G0W0 with spin-orbit coupling gives Cs2Sn2O3 (I4/mmm) a calculated E_gap of 3.26 eV.
DFT-HSE06 predicts that Cs3SbO4 (Pnma) has a calculated E_gap of 4.65 eV.
r²SCAN+rVV10 gives CaSnN2 (R-3m) a calculated E_gap of 2.20 eV. Experiment gives it a band gap of 2.3 eV (UV-vis diffuse reflectance).
DFT-HSE06 predicts that KGe2SiP3 (Pmc21) has a calculated E_gap of 2.20 eV.
GW (G₀W₀@r²SCAN) gives Na2PdTe2 (Cmc21) (start: r²SCAN) a calculated E_gap of 1.30 eV.
r²SCANh gives Sc3RuC4 (Immm) a calculated E_gap of 0.00 eV.
G0W0 with spin-orbit coupling predicts that YAlO3 (R-3c) has a calculated E_gap of 7.72 eV.
DFT-r2SCAN predicts that YSn2TaO6 (Fm-3m) has a calculated E_gap of 2.06 eV.
DD-r²SCANH with spin-orbit coupling predicts that CaMg2As2 (P-3m1) has a calculated E_gap of 2.19 eV.
DFT-r2SCAN predicts that K2Cr2O7 (C2/m) has a calculated E_gap of 2.91 eV.
DFT-HSE06 gives rutile TaO2 (P42/mnm) a calculated E_gap of 0.00 eV. Measurements on TaO2 (P42/mnm) find a band gap of 0.3 eV (film, spectroscopic ellipsometry).
DFT-HSE06 gives CrFeAs4 (P2/m) a calculated E_gap of 0.00 eV.
vdW-DF-cx gives LiSbTeO6 (P312) a calculated E_gap of 2.34 eV.
DFT-HSE06 gives SrPbTi2O6 (P4mm) a calculated E_gap of 2.79 eV. Experimentally, Pb0.5Sr0.5TiO3 (alloy) has an optical gap of 3.55 eV (film).
DFT-HSE06 gives Na5O2Cl (I4/mcm) a calculated E_gap of 1.88 eV.
DFT-HSE06 gives Na2ZnGeSe4 (Pc) a calculated E_gap of 2.65 eV.